Computed values

| Formula | Symmetry | Case | Functional | Remark | Work function [eV] | experimental value |
|---|---|---|---|---|---|---|
| Mo | Im-3m | (110) surface, 11.1 Å film | DFT-PBEsol | - | 4.6 | work function 4.95 eV ((110) face) |
| orthorhombic HgGeSe2 | Pmn21 | (100) slab, thickness t = 5.9 Å | DFT-PBEsol | - | 5.4 | - |
| MnP-type palladium monosilicide | - | (010) slab, thickness t = 3.5 Å | DFT-r2SCAN | - | 4.7 | - |
| tetragonal TiAg | P4/nmm | (100) slab, thickness t = 5.7 Å | DFT-r2SCAN | - | 3.6 | - |
| γ-nickel | - | (111) slab, thickness t = 14.0 Å | DFT-PBEsol | - | 5.2 | work function 5.22 eV (fcc, single crystal, (111) face, thermionic emission) |
| orthorhombic Ti2HfCN2 | Imm2 | (010) slab, thickness t = 4.3 Å | BLYP | - | 2.2 | - |
| tetragonal CoNiSi4 | P4/mmm | (101) slab, thickness t = 9.2 Å | DFT-PBEsol | - | 5.1 | - |
| hafnium indium carbide MAX phase | - | (10-10) slab, thickness t = 11.5 Å | DFT-PBE | - | 3.6 | - |
| rhombohedral RuCuAl4 | R-3m | (11-20) slab, thickness t = 6.1 Å | vdW-DF2 | - | 4.2 | - |
| monoclinic PtNiGeSi | P21/m | (010) slab, thickness t = 7.1 Å | DFT (LDA) | - | 5.0 | - |
| TiAl4 | - | (001)-oriented slab, ~10 Å slab cut parallel to the {310} planes of the cubic parent structure | SCAN | - | 3.8 | - |
| marcasite FeTe2 | Pnnm | (001) surface, 9.7 Å film | DFT-PBE | - | 4.8 | - |
| Ta3Ge2Si4 | - | (001)-oriented slab, film thickness ca. 13 Å, {0001} surface in the underlying hexagonal setting, Pt substitution at the outermost Si positions | DFT-PBEsol | - | 5.0 | - |
| monoclinic ordered ZrSSe0.5Te0.5 | Pm | two-dimensional crystal, 1-layer | PBE+D3(BJ) | doubtful | 4.9 | - |
| hexagonal close-packed lanthanum | - | (0001) slab, thickness t = 14.9 Å | DFT-PBEsol | - | 3.3 | La (α, hexagonal, P63/mmc): work function 3.5 eV |
| chalcopyrite zinc tin arsenide | I-42d | (110) slab, thickness t = 6.2 Å | DFT-PBEsol | - | 4.9 | - |
| rhombohedral Li3Ga2 | R-3m | (0001) slab, thickness t = 13.8 Å | DFT-r2SCAN | - | 4.4 | - |
| Ru2GeSi | P21 | (100) surface, 9.5 Å film | DFT-PBE | - | 4.7 | - |
| rhombohedral C (carbon) | R-3m | two-dimensional crystal, layer count 2 | DFT (LDA) | doubtful | 4.5 | C (graphene, P63/mmc): work function 4.6 eV (monolayer) |
| rhombohedral Sn4P3 (tetratin triphosphide) | R-3m | (10-11) slab, thickness t = 10.4 Å | PBE+D3 | - | 4.5 | - |
| ZrSnSTe2Se | - | two-dimensional crystal | DFT (LDA) | - | 5.6 | - |
| fcc cobalt | - | (001) slab, thickness t = 8.7 Å | DFT-PBE | - | 4.7 | Co (fcc, Fm-3m): work function 5 eV |
| GeSi4C | P3m1 | (11-20) surface, 7.2 Å film | DFT-PBEsol | - | 4.8 | - |
| rock-salt ytterbium monosulfide | Fm-3m | (001) slab, thickness t = 17.0 Å | DFT-r2SCAN | - | 2.5 | - |
| AuBr (gold(I) bromide) | - | Te incorporated on the Br sublattice (TeBr) in a sheet, x_Te = 25% | WC | doubtful: the cells may differ in a second way, such as a distortion that only some of them made, so their differences needn't come from the stated change | 5.4 | - |
| trigonal HfTe2 (hafnium ditelluride) | P-3m1 | two-dimensional crystal, 1-layer | DFT-r2SCAN | - | 4.8 | - |
| trigonal Ti2S2Se | P-3m1 | two-dimensional crystal, layer count 2 | PBE+D3(BJ) | - | 4.6 | - |
| orthorhombic W2Mo | Fmmm | (001) slab, thickness t = 6.7 Å | PW91 | - | 4.9 | - |
| AlCu | Pmmn | (001) surface, 10.3 Å film | PBE+D4 | - | 4.3 | - |
| NiPt | - | (110)-oriented slab, thickness ≈ 8 Å, indexed as {100} in the underlying cubic cell, Al substituted for the outermost Pt | DFT-PBE | - | 4.7 | - |
| beta-lithium aluminide | - | (110) slab, thickness t = 4.5 Å | DFT-PBEsol | - | 3.7 | - |
| Zr2CoP | P21/m | (010) surface, 7.3 Å film | RPBE | - | 3.0 | - |